Zr3TiMn8 (No. 156) was studied in r²SCAN, where its K0 equals 84 GPa. La2NiAg2 (No. 12) was studied in r²SCAN, where its K0 equals 59 GPa. YPd2O4 (I41/a) was studied in r²SCAN, where its K0 equals 175 GPa. Within r2SCAN+U, triphylite (LiFePO4) is found to have a K0 of 100 GPa. In the lab, it shows a bulk modulus of 99 GPa (olivine, powder, 300 K, equation of state from X-ray diffraction).